Within PBE+D3(BJ), TaNBr [P3m1] (1.5 GPa) is found to have a lattice parameter a of 3.242 Å, a lattice constant c of 22.01 Å, a D_calc of 9.113 g/cm3, an avg. NN distance rNN of 2.266 Å, a shortest N–neighbor distance in the first coordination shell of 1.712 Å and a first-shell N bond distance (max.) of 2.064 Å.
ordered In1.5Ga0.5O3 [R3] was studied in GGA-PBE, where its average volume per atom equals 12 Å³/atom.
Within PET-OMat-S+D3(BJ) (machine-learned potential), Hf3SSe5 [R3] (+1% biaxial strain in the (0001) plane) is found to have an average volume per atom of 24 Å³/atom.
AlLaSrO4 [I4mm] was studied in SevenNet-l3i5 (machine-learned potential) (remark: without LO-TO splitting), where its highest phonon wavenumber at q = 0 (without LO–TO splitting) equals 625 1/cm.
Within rigid-ion Morse (force field), cubic SnSrO3 [Pm-3m] is found to have a Voigt–Reuss–Hill shear modulus of 92.96 GPa, a Hill Young's modulus EH of 232.5 GPa, an elastic stiffness constant C11 of 288.4 GPa, an elastic stiffness constant C12 of 88.63 GPa, an elastic stiffness constant C44 of 88.63 GPa and a VRH Poisson's ratio of 0.250.
Within GGA-PBEsol, AlYIn2N4 [P1] (remark: doubtful: it relaxed to a cell whose proportions differ from the given one's by over 8%) is found to have a me* of 0.16 m₀.
Within r²SCAN, ordered Zr0.25Ti0.75Si2 [Amm2] (+0.75% [100] uniaxial strain) is found to have an average volume per atom of 15 Å³/atom.
Within GGA-PBE, ZrO2 [Pbcn] (on the lattice of TiO2) is found to have a calculated minimum direct band gap of 4.179 eV. Measurements on unstrained ZrO2 (monoclinic, P21/c) find a smallest direct gap of 5.3 eV (electron energy loss spectroscopy).
Within rev-vdW-DF2, PdZrNb2Si4 [Pm] (at the lattice parameters of Nb2TiPdSi4) is found to have a density of states within about 0.2 eV of the Fermi energy of 0.381 states/eV per atom.
SnMgN2 [P3m1] (at the lattice parameters of MgGeN2) was studied in PET-MAD-S 1.6 (machine-learned potential), where its elastic stiffness constant C44 equals 35.00 GPa, its VRH Poisson's ratio equals 0.397, its speed of sound (longitudinal, polycrystalline) equals 7.270 km/s, its isotropic aggregate VS equals 3.009 km/s and its Debye temperature ΘD from the average sound velocity equals 443.3 K.
Within MACE-MPA-0 (machine-learned potential), RuBaO2S [P4/mmm] (remark: without LO-TO splitting) is found to have a highest phonon wavenumber at q = 0 (without LO–TO splitting) of 296 1/cm.
Within GGA-PBE, ordered Sn0.75Si0.25 [P63mc] is found to have a ΔHf of 0.1 eV per atom.